An antimony dopant on a tin site (site 1 of 2) in tetragonal BeCdSn2P4 [I-4] (1 out of 8) was studied in PET-OMat-S (machine-learned potential), where its ΔE_sub equals 1.0 eV. The (11-20) surface of MgCd2PAs [P3m1] (8.4 Å film) was studied in PBEsol, where its average nearest-neighbor distance equals 2.621 Å, its slab thickness between the outermost nuclei equals 7.082 Å and its minimum distance between any two atoms equals 2.548 Å. Within HSE06@PBE, a ZB indium monophosphide(110) slab (8.3 Å thick film) is found to have a valence band maximum below the vacuum level of 5.6 eV. When it is measured, the ionisation energy is 5.69 eV (zincblende, (110) face, 300 K, photoemission). Within PBEsol, cubic ordered Mg0.25Zn0.75O [Pm-3m] is found to have an average electronic part of the relative permittivity of 4.842, a n_avg (long-wavelength limit, mean over directions) of 2.200 and an extraordinary minus ordinary refractive index of 0.000. Within PBE, Co2NiSi6 [P-3m1] is found to have a lattice parameter along the a axis of 3.800 Å, a cell length c of 9.370 Å, a mass density of 4.891 g/cm^3, an average nearest-neighbor distance of 2.310 Å and a minimum distance between any two atoms of 2.291 Å. Within LDA, tetragonal PtZnAl4 [I422] is found to have a formation energy from the elements of -0.4 eV/atom. Within LDA, cubic ordered Zn0.25Cd0.75Se [P-43m] is found to have a volume of 26 A^3/atom. Within r²SCAN, trigonal InGa3Al2Sb6 [P3m1] is found to have a formation energy from the elements of -0.2 eV/atom. a rhombohedral GaAlO3(11-20) slab [R3c] (9.8 Å thick film) was studied in PBE, where its valence band maximum below the vacuum level equals 7.1 eV. Within HSE06, monoclinic GaAl5As6 [Cm] is found to have a theoretical widest band gap in the vicinity of the Fermi level of 1.997 eV and a theoretical ε(lowest unoccupied) − ε(highest occupied) of 1.997 eV. A 2D sheet of trigonal ordered PtSe0.25S1.75 [P3m1] (2L) was studied in PBE+D3(BJ) (remark: doubtful), where its valence band maximum below the vacuum level equals 5.5 eV. Within HSE06, a zinc-blende ZnTe(110) slab (6.5 Å thick film) is found to have a valence band maximum below the vacuum level of 5.8 eV. When it is measured, the ionisation energy is 5.75 eV ((110) face). monoclinic PbGe3STe3 [Pm] was studied in rev-vdW-DF2 (remark: doubtful), where its cell length c equals 11.85 Å. trigonal ScGe2SbSe5 [P3m1] was studied in rVV10, where its formation energy from the elements equals -0.6 eV/atom. Within PBE, orthorhombic Ag3Sb [Pmmn] (+1% biaxial strain in the (010) plane) is found to have a lattice parameter along the a axis of 4.950 Å, a cell parameter along the b axis of 5.967 Å and a cell length c of 5.440 Å. In the lab, Ag3Sb (Pmmn) shows a = 4.85, b = 5.99, c = 5.24 Å (diffraction, on the paper's own axes). Within PBEsol, a 2D sheet of Sn2GeBi3Sb3Se12 (remark: doubtful: the cell and its end members may not have kept one structure) is found to have a mixing enthalpy ΔH_mix with respect to GeBiSbSe4 and SnBiSbSe4 in the same 2D structure of -1.296 meV atom⁻¹. an elpasolite cesium sodium indium chloride(110) slab (11.1 Å thick film) was studied in r²SCAN, where its theoretical E_g^dir equals 3.571 eV. Measurements on bulk Cs2NaInCl6 (Fm-3m) find an optical gap of 4.9 eV (powder, UV-vis absorption). Within PBEsol, a zinc dopant on a gallium site in orthorhombic gallium mononitride (GaN) [Cmc21] (-1.2% (11-20) epitaxial strain, dopant fraction 1/16) is found to have a ΔE_sub of 2.5 eV. D0a MoNi3 was studied in PBE, where its theoretical energy gap equals 0.0 eV. Within PBE, a fluorine dopant on an oxygen site (site 2 of 3) in orthorhombic diniobium pentoxide (Nb2O5) [Pbam] (1 out of 20) is found to have a theoretical widest band gap in the vicinity of the Fermi level of 2.636 eV and a theoretical ε(lowest unoccupied) − ε(highest occupied) of 0.000 eV. In experiments on undoped Nb2O5 (phase not stated), the band gap is 3.49 eV (approximate). Within PET-OMat-S (machine-learned potential), a wurtzite aluminium nitride(10-10) slab (10.7 Å thick film) is found to have a surface energy γ of 2.2 J/m^2. An arsenic dopant on a selenium site (next to 3 Mo) in trigonal NbMoS2Se2 [P3m1] (1 out of 8) was studied in rev-vdW-DF2 (remark: doubtful), where its near-Fermi-level density of states (DOS, window half-width ≈ 0.4 eV) equals 0.504 states/eV per atom. Within PBE, the (001) facet of orthorhombic indium monoiodide (InI) [Cmcm] (7.0 Å thick film) is found to have an electron affinity of 3.4 eV. Within HSE06+D3(BJ), a 2D sheet of ordered Mg0.5Zn0.5Cl2 is found to have an electron affinity of 2.9 eV.